DFT results

With SevenNet-l3i5 (machine-learned potential), we obtain for MnN₂Na₄S (P4/mmm, tetragonal) a volume of 15.4 Å³/atom. With PET-MAD-S 1.6 (machine-learned potential), we obtain for CrNNb (P4/nmm, tetragonal) ((001) biaxial strain, ε = -1.5%) a volume of 10.9 Å³/atom. When unstrained CrNNb (P4/nmm) is measured, the volume is 11.36 Å³/atom (diffraction). Calculations on ordered In₀.₅Al₀.₅BN₂ (Pm, monoclinic) ((010) biaxial strain, ε = +2%) with r2SCAN yield a volume of 10.6 Å³/atom. Calculations on ordered Hf₀.₅Ti₀.₅S₂ (P3̄m1, trigonal) with MACE-MPA-0+D3(BJ) (machine-learned potential) yield a volume of 20.3 Å³/atom.